DFT results

formula; space group; case; functional; remark; result; experimental value
MnPtGa; P6_3/mmc; +0.5% uniaxial strain along [1-100]; GGA-PBEsol; -; atomic volume 14 Å³/atom; unstrained MnPtGa (P63/mmc): volume 15.08 Å³/atom (diffraction)
ordered TiSi0.75Ge0.25; P2/m; -0.75% uniaxial strain along [100]; GGA-PBE; -; "longest Si bond length in the first coordination shell 3.027 angstrom; strain averaged over the two transverse directions 0.193 %"; -
h-MgO; P63/mmc; -; LDA; -; calculated smallest direct gap 3.482 eV; MgO (rock-salt, Fm-3m): band gap 7.8 eV (approximate)
TlGaPAs; Pmm2; -; PET-OMat-S (machine-learned potential); -; atomic volume 26 Å³/atom; -
In2GaAs3; I-4m2; -2.4% biaxial strain in the (001) plane; GGA-PBE; without LO-TO splitting; top zone-centre optical mode 245 cm^-1; -
Mn3SnN; R-3m; -; PW91; -; "electronic DOS in a window of about ±0.4 eV centered on the Fermi energy 0.696 states/eV per atom; maximum spin magnetic moment on a single atom 2.475 μB"; Mn3SnN (T1 tetragonal (c/a > 1)): ordered moment 3.5 μB (for Mn, Mn(III) site, approximate, preliminary data, neutron diffraction)
ordered Ge0.25Si0.75O2; Cmmm; -0.75% uniaxial strain along [010]; GGA-PBE; -; "longest Si bond length in the first coordination shell 1.854 angstrom; strain averaged over the two transverse directions 0.064 %"; -
AgAlO2; P63/mmc; -; CHGNet 0.3.0 (machine-learned potential); -; atomic volume 11 Å³/atom; volume 11.09 Å³/atom (diffraction)
CSi2O6; C222; -; GGA-PBEsol; -; heat of formation -2.1 eV atom⁻¹; -
zirconium(III) chloride; P6_3/mcm; -2% biaxial strain in the (11-20) plane; PBE+D3(BJ); -; "cell parameter a 6.253 angstrom; lattice parameter c 5.887 angstrom; calculated density 3.243 g/cc; average nearest-neighbour interatomic distance 2.537 angstrom; min. Cl–1NN distance 2.536 angstrom; longest Cl bond length in the first coordination shell 2.540 angstrom"; "unstrained ZrCl3 (phase not stated): density 3 g/cm³ (291 K); unstrained ZrCl3 (β-TiCl3 type, P63/mcm): a = 6.36 Å (X-ray diffraction)"
cubic perovskite lead(II) zirconate; -; -; r²SCAN; doubtful; hole effective mass m_h* harmonically averaged over directions 1.587 m0; -
B2NP; P3m1; -; GGA-PBE; -; "calculated density 3.124 g/cc; average nearest-neighbour interatomic distance 1.700 angstrom; cell parameter a 2.897 angstrom; lattice parameter c 4.871 angstrom; first-shell ⟨d⟩ at the B site 1.709 angstrom"; -